Calculated properties

tetragonal ZnPt6Mo [P4/mmm, tetragonal] by DFT-PBEsol → ΔE_f -0.3 eV/atom
cubic HfSiO4 [F-43m, cubic] by DFT (LDA) → ΔE_f -3.2 eV/atom; vs measured: HfSiO4 (I41/amd): formation enthalpy -2050 kJ/mol, or -3.542 eV/atom (powder, 298 K, drop solution calorimetry)
orthorhombic Al2BaS4 [Ama2, orthorhombic] by DFT-PBEsol → ΔE_f -1.5 eV/atom
Nb2PdSi2 [Immm] by r²SCAN+SOC → ΔE_f -0.7 eV/atom
orthorhombic Ti2ZrN [Cmmm, orthorhombic] by DFT-PBEsol → ΔE_f -1.1 eV/atom
LiBa2TiO6 [Fm-3m] by vdW-DF-C09 (remark: doubtful: it includes the strain energy of another functional's geometry) → ΔE_f -2.6 eV/atom
tetragonal RuCaBa2O6 [I4/m, tetragonal] by DFT (LDA) (remark: not the ground state; doubtful: it includes the strain energy of another functional's geometry) → ΔE_f -2.6 eV/atom
rhombohedral CdSnS2 [R-3m, rhombohedral] by DFT (r2SCAN) → ΔE_f -0.6 eV/atom
tetragonal NbW2Ta3 [P4/mmm, tetragonal] by hybrid DFT (HSE06) (remark: doubtful: it includes the strain energy of another functional's geometry) → ΔE_f -0.1 eV/atom
rhombohedral Cu2AuBa2 [R-3m, rhombohedral] by DFT (LDA) (remark: doubtful: it includes the strain energy of another functional's geometry) → ΔE_f -0.1 eV/atom
tetragonal Ru3Ir5 [P4/mmm, tetragonal] by r²SCAN+rVV10 → ΔE_f 0.0 eV/atom
trigonal LaCdRbF6 [P312, trigonal] by DFT (r2SCAN) → ΔE_f -3.4 eV/atom
orthorhombic AlLa2Si [Amm2, orthorhombic] by hybrid DFT (HSE06) → ΔE_f -0.7 eV/atom
orthorhombic BiBaSe3 [Imma, orthorhombic] by MS-PBEl → ΔE_f -0.9 eV/atom
cubic SnInCu [F-43m, cubic] by RPA@r²SCAN → ΔE_f 0.0 eV/atom
cubic AlAsO4 [F-43m, cubic] by hybrid DFT (HSE06) → ΔE_f -2.1 eV/atom; vs measured: AlAsO4 (P3121): formation enthalpy -1431.1 kJ/mol (298.15 K)